At the r²SCAN+rVV10 level, a substitutional indium impurity at the aluminum site (In<sub>Al</sub>) (site 2 of 2) in Ga<sub>3</sub>AlSe<sub>4</sub> (No. 156) (doped with 25% indium) shows a calculated width of the largest electronic gap close to E<sub>F</sub> of 1.072 eV and a calculated HOMO-LUMO gap of 1.072 eV.
At the r2SCAN meta-GGA level, the Y<sub>3</sub>Ag<sub>8</sub>(100) surface (No. 12) (9.1-Å-thick slab) shows an average DOS within approximately ±0.2 eV of the Fermi level of 0.554 states/eV per atom.
At the SevenNet-l3i5 (machine-learned potential) level, Ta11Nb (Cmmm) shows a bulk modulus B<sub>0</sub> of 195 GPa.
At the r2SCAN meta-GGA level, I substituting for Cl in Sr2HFCl2 (P-4m2) (1 in 16) shows a substitution energy of 1.66 eV.
According to PET-OMat-S (machine-learned potential), Ni substituting for Co in Fe5CoPt4 (Pmmm) (1 in 4) has a substitution energy of -0.23 eV.
According to SevenNet-0 (machine-learned potential), a neutral copper vacancy (V<sub>Cu</sub>) in Co<sub>2</sub>CuAl<sub>2</sub> (No. 166) (35-atom supercell, referenced to the pure elements) has a ΔE<sub>f</sub> of 0.83 eV.
At the PET-OMat-S+D3(BJ) (machine-learned potential) level, MgAgInSe<sub>3</sub> (No. 8) shows a minimum optical phonon frequency ω<sub>min</sub> at the Γ point (imaginary modes negative) of 22.95 cm⁻¹.
At the HISS level, the orthorhombic In<sub>2</sub>W<sub>3</sub>O<sub>12</sub>(100) surface (13.5-Å-thick slab) shows an IP of 10.02 eV.
At the r2SCAN meta-GGA level, the Zr<sub>2</sub>NiS<sub>4</sub>(010) surface (No. 8) (3.6-Å-thick slab) shows an IP of 5.36 eV.
At the rev-vdW-DF2 level, a substitutional germanium impurity at the vanadium site (Ge<sub>V</sub>) in D022 VAl<sub>3</sub> (1/9 substitution) (remark: doubtful: it includes the strain energy of another functional's geometry) shows a substitution energy of 3.03 eV.
According to GGA-PBEsol, a neutral Ge-on-Hf antisite in Hf2NbGe (P4/mmm) (32-atom cell) has an average DOS within approximately ±0.4 eV of the Fermi level of 0.803 states/eV per atom.
According to mBEEF, Pd substituting for Ru in Sr2RuNbO6 (Fm-3m) (1 in 4) has an average DOS within approximately ±0.4 eV of the Fermi level of 0.249 states/eV per atom.
According to r2SCAN meta-GGA, the LaNb<sub>2</sub>O<sub>6</sub>(110) surface (No. 12) (11.0-Å-thick slab) has an average DOS within approximately ±0.2 eV of the Fermi level of 0.214 states/eV per atom.
At the PET-OMat-S+D3(BJ) (machine-learned potential) level, Hg<sub>2</sub>ZnCd<sub>3</sub>S<sub>2</sub>Se<sub>4</sub> (No. 1) shows an average volume per atom of 26.6 Å3/atom.
At the r2SCAN meta-GGA level, the Ga<sub>2</sub>Al<sub>3</sub>PAs<sub>4</sub>(11-20) surface (No. 160) (8.0-Å-thick slab) shows a calculated minimum direct band gap of 1.781 eV.
At the r²SCANh level, a substitutional magnesium impurity at the niobium site (Mg<sub>Nb</sub>) in fergusonite GdNbO<sub>4</sub> (1/4 substitution) (remark: doubtful: the cell isn't fully relaxed) shows a calculated width of the largest electronic gap close to E<sub>F</sub> of 2.704 eV, a total magnetic moment per cell of 25 Bohr magnetons and a highest spin magnetic moment among all atomic sites of 6.952 Bohr magnetons. As measured, undoped GdNbO4 (monoclinic fergusonite, C2/c) has a band gap of 4.93 eV (powder, UV-vis diffuse reflectance).
According to HSE06 hybrid DFT, CaZnSe<sub>2</sub> (No. 65) has a calculated density of 3.586 g/cm³, a mean nearest-neighbour distance of 2.569 Å, a lattice constant a of 10.10 Å, a b-axis lattice constant of 11.27 Å, a length of lattice vector c of 4.286 Å and a mean Ca–neighbor distance (4 nearest neighbors) of 2.831 Å.
At the rev-vdW-DF2 level, a substitutional strontium impurity at the niobium site (Sr<sub>Nb</sub>) (6-fold site) in Nb<sub>3</sub>Si<sub>2</sub> (No. 127) (1/18 substitution) shows an average DOS within approximately ±0.4 eV of the Fermi level of 0.548 states/eV per atom.
At the HSE06 hybrid DFT level, the Cs<sub>2</sub>HfCl<sub>4</sub>Br<sub>2</sub>(100) surface (No. 12) (12.7-Å-thick slab) shows a calculated minimum direct band gap of 5.110 eV.
According to r2SCAN meta-GGA, EuIrSn<sub>2</sub> (No. 63) has a net magnetization of 1.72 μ_B/atom.
According to HSE03, Nb<sub>2</sub>W (No. 139) has a calculated band gap of 0.00 eV.
According to HSE06 hybrid DFT, a neutral carbon vacancy (V<sub>C</sub>) in high-pressure hexagonal Li<sub>2</sub>CO<sub>3</sub> (36-atom supercell) has an average outward displacement of the defect's nearest neighbors of -0.336 Å and a largest displacement magnitude among host-lattice atoms of 1.255 Å.
According to GGA-PBEsol, a neutral Pb vacancy in Sr3PbTe4 (Pmmm) (32-atom cell) has a calculated width of the largest electronic gap close to E<sub>F</sub> of 1.546 eV and a calculated HOMO-LUMO gap of 0.000 eV.
According to HSE06 hybrid DFT, Rb<sub>6</sub>Te<sub>5</sub>Se (No. 157) has a formation enthalpy of -0.97 eV/atom.